First-principles data

ThHgAsP in R3m | HSE | calculated bandgap 1.25 eV
LiCu in P4/mmm | r²SCAN | calculated bandgap 0.00 eV
Bi4O7 in P-1 | HSE | calculated bandgap 2.18 eV; vs experiment: band gap 1.82 eV (powder, UV-vis diffuse reflectance)
TbOI in P4/nmm | HSE (remark: 4f levels left out) | calculated bandgap 4.50 eV
Ge6Si in R-3 | r2SCAN+rVV10 | calculated bandgap 0.63 eV
Sr3Ru(CN)4 in Cm | r2SCAN+rVV10 | calculated bandgap 2.08 eV
CuMg2I5 in P21/m | r2SCAN+rVV10 | calculated bandgap 2.85 eV
GaAlTe3 in Cc | r²SCAN | calculated bandgap 1.36 eV
MgIn2Te4 in I-4 | HSE | calculated bandgap 2.01 eV
Cs2SrV2O7 in R-3m | r²SCAN | calculated bandgap 3.87 eV
HgGa2Se2 in P-6m2 | HSE | calculated bandgap 1.90 eV
Na2HgSiS4 in I-4 | DD-r2SCANH with spin-orbit coupling | calculated bandgap 4.02 eV
RbVTeO6 in Ima2 | DD-r2SCANH with spin-orbit coupling | calculated bandgap 4.27 eV
BaTeS3 in P21/m | HSE | calculated bandgap 2.50 eV
Rb2SeI2Br4 in I4/m | HSE | calculated bandgap 1.88 eV
LiN in P4/mbm | r²SCAN | calculated bandgap 0.00 eV
Sc2NbVN4 in P-6m2 | HSE | calculated bandgap 0.15 eV
Cs3LaI4Br2 in P42/m | DD-r2SCANH with spin-orbit coupling | calculated bandgap 5.52 eV
KBiO2 in C2/c | DD-RSH-CAM with spin-orbit coupling | calculated bandgap 3.48 eV
Pb2(BO3)F in P1 | HSE | calculated bandgap 4.13 eV
ordered Na0.5Li0.5Br in Pmc21 | r²SCAN | calculated bandgap 5.05 eV
Rb2TlSbBr6 in Fm-3m | HSE | calculated bandgap 1.67 eV
SbAsO4 in I41/amd | HSE | calculated bandgap 3.80 eV
SrSn2P2 in R-3m | HSE06+D3 | calculated bandgap 0.00 eV